Compound  Space group  Case  Theory  Remark  Result  measured
TaNb2CN2  Immm  +3% biaxial strain in the (001) plane  PBEsol  -  lattice constant a 3.212 Å; lattice constant b 4.530 Å; lattice constant c 9.143 Å; density 10.16 g/cm³; mean distance to the nearest neighbour 2.187 Å; shortest distance from Ta to its first shell of neighbours 2.192 Å  -
TaNbCN  Cm  -  optB88-vdW  -  volume 11.3 Å³/atom  -
Y<sub>4</sub>InN<sub>5</sub>  #166  -  PBEsol  -  volume 13.9 Å³/atom  -
Zn<sub>3</sub>InGaO<sub>6</sub>  #160  +3% uniaxial strain along [0001]  PBE  -  lattice constant a 3.311 Å; lattice constant c 43.31 Å; density 5.776 g/cm³; mean distance to the nearest neighbour 2.020 Å; shortest distance from O to its first shell of neighbours 1.911 Å; longest distance from O to its first shell of neighbours 2.223 Å  -
rock-salt LuS  Fm-3m  -  PBEsol  -  energy of formation -1.95 eV/atom  formation enthalpy = -2.159 eV/atom (powder, 298 K, Knudsen effusion mass spectrometry with Gibbs-Duhem integration)
Hf2TiSnS8  -  sheet, +1.5% uniaxial strain in its plane, at right angles to a shortest lattice vector  PBEsol  -  ionization energy 6.34 eV  -
Ti<sub>4</sub>TaGa<sub>4</sub>Al  #12  +2% uniaxial strain along [001]  SevenNet-l3i5 (machine-learned potential)  -  energy relative to the unstrained cell 1.252 meV/atom; uniaxial stress, positive in tension 1.207 GPa  -
Ba<sub>2</sub>ScTaO<sub>6</sub>  #25  -  RPBE  doubtful: it includes the strain energy of another functional's geometry  energy of formation -2.89 eV/atom  -
diamond cubic Si  Fd-3m  -  revTPSS  -  Poisson's ratio (Hill average) 0.230; Vickers hardness (empirical estimate) 9.368 GPa; longitudinal speed of sound in a polycrystal 8.729 km/s; transverse speed of sound in a polycrystal 5.172 km/s; elastic Debye temperature 627.2 K  Poisson's ratio = 0.23 (substrate, approximate), Knoop hardness = 1150 kgf/mm² (cubic, 298 K), longitudinal speed of sound = 9.04 km/s, transverse speed of sound = 5.34 km/s, Debye temperature = 645 K (single crystal, 280 K)
ordered W<sub>0.5</sub>Mo<sub>0.5</sub>Se<sub>2</sub>  -  2D sheet, +3% biaxial strain in its plane  GLLB-SC  -  calculated band gap 1.78 eV  -
Ba<sub>2</sub>PbSnO<sub>6</sub>  #123  +3% biaxial strain in the (001) plane  PBE  -  lattice constant a 4.402 Å; lattice constant c 8.440 Å; density 7.072 g/cm³; mean distance to the nearest neighbour 2.312 Å; shortest distance from Sn to its first shell of neighbours 2.032 Å; longest distance from Sn to its first shell of neighbours 2.201 Å  -
SrCaTiSnO<sub>6</sub>  #82  -  revPBE  doubtful  hole mass (harmonic mean over directions) 2.300 m_e  -